Computed values

r²SCAN run on galena (PbS) [Fm-3m] (remark: without LO-TO splitting) finished: highest zone-center phonon frequency = 42 cm⁻¹ [measured: highest zone-centre phonon 65.04 cm⁻¹ (300 K, zone-centre TO phonon)]
MACE-MPA-0 (machine-learned potential) run on ScInN2 [C2/m] finished: bulk modulus = 175 GPa
GGA-PBEsol run on CoAu3Cu2Sn6 [#164] finished: density of states within about 0.4 eV of the Fermi level = 0.444 states/eV per atom
PET-MAD-S 1.6 (machine-learned potential) run on Ta4NbC5 [P-6m2] finished: formation energy = -0.30 eV per atom
PBE+U run on SrNiAlO4 [C2] finished: formation energy = -2.48 eV per atom
r²SCAN run on Sn2PtSSe5, freestanding sheet, +4.5% biaxial strain in its plane finished: calculated smallest direct gap = 1.626 eV
GGA-PBE run on InGaCuO4 [R3m], -0.75% uniaxial strain along [11-20] finished: density of states within about 0.2 eV of the Fermi level = 0.313 states/eV per atom, spin polarisation near the Fermi level = -87.76 %, largest spin moment on one atom = 0.617 μB, energy relative to the unstrained cell = 0.246 meV/atom, uniaxial stress, positive in tension = -0.732 GPa
MACE-MPA-0 (machine-learned potential) run on ZrPtSi2 [#31], -3% biaxial strain in the (001) plane finished: energy relative to the unstrained cell = 22.54 meV/atom, mean in-plane stress, positive in tension = -7.393 GPa
HSE run on GaAlN2 [P3m1] finished: calculated smallest direct gap = 4.131 eV
PBEsol+U run on wurtzite CdO [P63mc] finished: volume = 16.3 Å³ per atom [measured: CdO (Fm-3m): volume 12.94 Å³/atom (diffraction)]
LDA run on PbGeO2 [#8], at 0.5 GPa finished: volume = 15.9 Å³ per atom
GGA-PBE run on InBeP [P4/nmm] (remark: without LO-TO splitting) finished: highest zone-center phonon frequency = 544 cm⁻¹